DFT results

LaCuSi in P63/mmc
functional: r2SCAN
cell volume per atom: 21.5 A^3/atom
measured: volume 21.41 Å³/atom (diffraction)

tetragonal MnLa2O4 in I4/mmm, under 16 GPa pressure
functional: HSE12
net magnetization: 0.00 Bohr magnetons per atom

cubic AgPdRb2F6 in Fm-3m
functional: r2SCAN+rVV10
remark: doubtful: a missing or small moment may come from starting with too little spin, or none
mean density of states in a window of roughly ±0.2 eV centred on EF: 0.397 states/eV per atom

orthorhombic AuLaSe2 in Pnnm
functional: HSE06
lowest zone-center optical phonon frequency (negative if imaginary): 26.82 cm-1

Hg3HfTi2N6 in C2/m
functional: HSE06
cell volume per atom: 13.6 A^3/atom

hexagonal Mg2Ba2P2O in P63/mmc
functional: PBEsol
Debye temperature derived from elastic moduli: 328.7 K

rhombohedral ordered Cd0.2Zn0.8O in R3m
functional: TASK
calculated minimum vertical band gap: 1.274 eV

tetragonal NiAu5 in P4/mmm
functional: MACE-MPA-0 (machine-learned potential)
GH: 24.86 GPa
aggregate Young's modulus Y (VRH): 70.38 GPa
second-order elastic constant C11: 175.9 GPa
second-order elastic constant C12: 115.0 GPa
second-order elastic constant C13: 130.7 GPa
second-order elastic constant C33: 148.5 GPa